Simulation summary

We ran revTPSS on cadmium orthosilicate [Fddd] and found that its volume is 13 Å³/atom.
Experimentally, Cr2O3 (R-3c) has an ordered moment of 2.76 μB (corundum, for Cr, extrapolated to 0 K). We ran BLYP on alpha-chromium(III) oxide and found that its spin moment of Cr is 2.27 μB.
Measurements on CuMnO2 (C2/m) find a bulk modulus of 116 GPa (monoclinic distorted delafossite, powder, synchrotron XRD in diamond anvil cell). We ran LDA on crednerite CuMnO2 and found that its bulk modulus is 213 GPa.
We ran r2SCAN on BaGa2Si2O8 [C2/c] and found that its cohesive energy is 5.84 eV per atom.
When tetragonal bismuth oxide iodide [P4/nmm] is calculated with PBEsol (remark: without LO-TO splitting), the top optical phonon is 437 cm-1.
We ran RPBE on tetrapotassium hexaniobate [Pna2_1] (remark: the highest polar mode's) and found that its TO phonon at Γ is 873 cm⁻¹.
In the lab, YMnO3 (P63cm) shows a = 6.148, c = 11.44 Å (hexagonal). When YMnO3 [P63cm] is calculated with PBE, the lattice constant a is 6.149 Å and the lattice constant c is 11.503 Å.
When spherocobaltite (cobalt(II) carbonate) is calculated with vdW-DF3-opt2, the spin moment of Co is 2.45 μB.
Experimentally, CdGeAs2 (I-42d) has a bulk modulus of 69.9 GPa (from the measured elastic constants of Hailing et al. 1982). We ran revTPSS on chalcopyrite cadmium germanium arsenide and found that its bulk modulus is 55 GPa.
When BaMn2P2 [I4/mmm] is calculated with HSEsol (remark: in its own antiferromagnetic order), the net moment is 0.0 μB/atom.
Experimentally, PdSe (P42/mbc) has a = 11.565, c = 6.998 Å. When palladium(II) selenide [P4_2/mbc] is calculated with LAK, the lattice constant a is 11.949 Å and the lattice constant c is 7.207 Å.
We ran LDA on Sr [Fm-3m] and found that its net moment is 0.0 μB/atom.